{"compound": "orthorhombic HfZrGe2O8", "space_group": "Pmmm", "method": "PET-OMat-S (machine-learned potential)", "remark": "without LO-TO splitting", "highest Γ-point phonon frequency [cm⁻¹]": 847}
{"compound": "4H-Ge", "space_group": "P6_3/mmc", "system": "biaxial ε∥ = -1.2%, (0001) plane", "method": "PET-OMat-S (machine-learned potential)", "remark": "without LO-TO splitting", "highest Γ-point phonon frequency [cm⁻¹]": 285, "measured": "unstrained Ge (diamond cubic, Fd-3m): highest zone-centre phonon 300.5 cm⁻¹ (300 K, micro-Raman spectroscopy)"}
{"compound": "orthorhombic InAlPSb", "space_group": "Pmm2", "method": "DFT-PBEsol", "remark": "without LO-TO splitting", "highest Γ-point phonon frequency [cm⁻¹]": 366}
{"compound": "tetragonal Sr2TiPbO6", "space_group": "P4/mmm", "method": "SevenNet-0 (machine-learned potential)", "remark": "without LO-TO splitting", "highest Γ-point phonon frequency [cm⁻¹]": 723}
{"compound": "CuAu-ordered GaAs0.5Sb0.5", "space_group": "P-4m2", "system": "+2.4% equibiaxial strain in (001), other strain components zero", "method": "DFT (LDA)", "remark": "without LO-TO splitting", "highest Γ-point phonon frequency [cm⁻¹]": 230}
{"compound": "zinc-blende CdTe", "space_group": "F-43m", "system": "+1.2% biaxial strain in the (001) plane", "method": "PET-OMAD-S (machine-learned potential)", "remark": "without LO-TO splitting", "highest Γ-point phonon frequency [cm⁻¹]": 143, "measured": "unstrained CdTe (F-43m): highest zone-centre phonon 141 cm⁻¹ (Raman scattering)"}
{"compound": "trigonal Bi2YLuO6", "space_group": "P3m1", "method": "SevenNet-l3i5 (machine-learned potential)", "remark": "without LO-TO splitting", "highest Γ-point phonon frequency [cm⁻¹]": 492}
{"compound": "trigonal Se", "space_group": "P3121", "method": "PET-OMAD-S (machine-learned potential)", "remark": "doubtful: it relaxed to a cell whose proportions differ from the given one's by over 8%; without LO-TO splitting", "highest Γ-point phonon frequency [cm⁻¹]": 197, "measured": "highest zone-centre phonon 233 cm⁻¹ (trigonal, vibrational spectroscopy)"}
{"compound": "Si2CGe", "space_group": "P3m1", "system": "-3.6% uniaxial strain along [0001]", "method": "DFT-r2SCAN", "remark": "without LO-TO splitting", "highest Γ-point phonon frequency [cm⁻¹]": 770}
{"compound": "LaAlO3", "space_group": "I4/mcm", "system": "-3% uniaxial strain along [001]", "method": "DFT-PBE", "remark": "without LO-TO splitting", "highest Γ-point phonon frequency [cm⁻¹]": 762}
{"compound": "ferroelectric LiNbO3", "space_group": "R3c", "system": "at 1.5 GPa", "method": "DFT-PBEsol", "remark": "without LO-TO splitting", "highest Γ-point phonon frequency [cm⁻¹]": 881, "measured": "LiNbO3 (R-3) at ambient pressure: highest zone-centre phonon 738 cm⁻¹ (powder, Raman scattering)"}
{"compound": "HfZrO4", "space_group": "I-4m2", "method": "DFT-PBEsol", "remark": "without LO-TO splitting", "highest Γ-point phonon frequency [cm⁻¹]": 638}